| crystal | space group | case | functional | remark | result | experiment |
|---|---|---|---|---|---|---|
| Ni₆HfGe₄ | P6̄m2 | - | GGA-PBEsol | without LO-TO splitting | maximum zone-center phonon frequency (no LO-TO splitting) 315 cm-1 | - |
| Mn₄Fe₂PbSn | P4̄m2 | - | r²SCAN | not the ground state | net spin moment 2.26 μB/atom | - |
| RuNi2Pt2Pd | P4/mmm | -2% biaxial strain in the (001) plane | HSE06 | - | DOS within ~0.2 eV of EF 0.484 states/eV per atom; spin polarisation in the vicinity of the Fermi level -17.24 %; largest local magnetic moment (spin contribution) 1.225 Bohr magnetons | - |
| BiVCl₆ | R3̄ | - | SevenNet-0 (machine-learned potential) | - | V/N 27.0 Å³/atom | - |
| Sc₅Co₄Ga | P4/mmm | +2.4% uniaxial strain along [100] | GGA-PBEsol | - | V/N 15.4 Å³/atom | - |
| CuSbAs | P2₁3 | at 1 GPa | GGA-PBEsol | - | DOS within ~0.4 eV of EF 0.412 states/eV per atom | - |
| C₆H₉N₃S₂ | P2₁ | +1.5% biaxial strain in the (001) plane | rVV10 | - | electron effective mass m* 2.00 m₀ | - |
| Ta₆Te | C2/c | - | SevenNet-l3i5 (machine-learned potential) | - | V/N 20.1 Å³/atom | - |
| wurtzite-derived beryllium silicon nitride | - | +0.75% biaxial strain in the (001) plane | PET-OMAD-S (machine-learned potential) | - | V/N 8.5 Å³/atom | unstrained BeSiN2 (Pna21): volume = 8.36 Å³/atom (diffraction) |
| Mg4La4BiAs3O2 | Amm2 | - | MACE-MPA-0 (machine-learned potential) | without LO-TO splitting | maximum zone-center phonon frequency (no LO-TO splitting) 322 cm-1 | - |
| Mg3Pb4S7 | R-3m | - | HSE06 | - | V/N 22.5 Å³/atom | - |
| Ti₄SiC₂N₃ | R3m | - | PET-OMat-S (machine-learned potential) | - | bulk modulus B0 243 GPa | - |
| Mg2Y3 | P4/mmm | at 1.5 GPa | optPBE-vdW | doubtful | refractive index at a wavelength of 193 nm 0.827 | - |
| MnFe8Ni3 | Pmmm | at 7.5 GPa | HSE03 | - | net spin moment 2.52 μB/atom | - |
| Cd₃Zn₂Se₃Te₂ | Cm | -2.25% uniaxial strain along [100], other dimensions held | r²SCAN | - | electron effective mass m* 0.10 m₀ | - |
| CoPd₅C₂ | C2 | - | r²SCAN | - | DOS within ~0.2 eV of EF 0.496 states/eV per atom | - |
| Ru₃Pt | Imm2 | +4.5% shear strain between [100] and [010] | HSE06 | - | calculated band gap Eg 0.00 eV | - |
| Au3InBi | P3m1 | +1% biaxial strain in the (0001) plane | PET-OMat-S (machine-learned potential) | - | V/N 24.0 Å³/atom | - |
| strontium orthostannate (Sr₂SnO₄) | Fddd | - | r²SCAN | - | calculated smallest valence-to-conduction band gap at the same k-point 3.043 eV | Sr2SnO4 (Cmce): optical gap = 4.6 eV (roughly, at an unstated temperature, by optical absorption) |
| BaCoSe₂O₈ | R3̄ | spins 120° spiral | B1WC | - | calculated band gap Eg 3.39 eV | - |
| Bi4As2S3 | P-3m1 | - | HSE06+D3 | - | V/N 26.3 Å³/atom | - |
| mercurous iodide (HgI) | F4̄3m | at 0.5 GPa | HSE06+D3(BJ) | - | calculated band gap Eg 0.00 eV | HgI (I4/mmm): band gap = 2.37 eV (at 300 K, by optical absorption, on a single crystal) |
| Y₂FeC₂ | C2/m | spins alternating (100) planes | TM | - | DOS within ~0.2 eV of EF 0.609 states/eV per atom; largest local magnetic moment (spin contribution) 1.170 Bohr magnetons | - |
| La₂Ni₂In | P4/mbm | +1.2% biaxial strain in the (100) plane | GGA-PBEsol | - | V/N 21.8 Å³/atom | - |
| VMo₂TaSe₈ | P3m1 | -0.75% uniaxial strain along [11-20] | r2SCAN+rVV10 | - | net spin moment 0.14 μB/atom | - |
| nevskite (bismuth monoselenide) | - | -1.5% uniaxial strain along [1-100] | r2SCAN+D3(BJ) | - | strain energy Es 0.932 meV atom⁻¹; applied uniaxial stress (σ > 0 for tension) -0.777 GPa | - |
| LaAlS3 | R-3c | +1.5% uniaxial strain along [1-100] | r²SCAN | - | strain energy Es 1.151 meV atom⁻¹; applied uniaxial stress (σ > 0 for tension) 1.258 GPa | - |
| MgCdZnS3 | P63mc | - | r²SCAN | - | hole effective mass (harmonic mean over directions) 0.682 m₀ | - |
| Rh₅Mn | P3̄m1 | - | r²SCAN | doubtful: it includes the strain energy of another functional's geometry | enthalpy of formation 0.00 eV atom⁻¹ | - |
| TaCoPtAl₅ | Pmm2 | on the lattice of TaCoNiAl5 | GGA-PBEsol | - | DOS within ~0.2 eV of EF 0.380 states/eV per atom; shear modulus (VRH average) 95.57 GPa; Young's modulus E in the Hill approximation 244.7 GPa; Voigt-Reuss-Hill Poisson ratio ν_VRH 0.280; longitudinal acoustic velocity (polycrystalline average) 6.032 km/s; transverse elastic wave velocity in the polycrystal 3.334 km/s | - |
| Ti₂Zr₂CN₃ | R3̄m | - | vdW-DF-cx | - | V/N 10.9 Å³/atom | - |
| copper aluminum disulfide (CuAlS₂) | P4̄m2 | - | LDA | - | V/N 17.6 Å³/atom | CuAlS2 (I-42d): volume = 18.38 Å³/atom (diffraction) |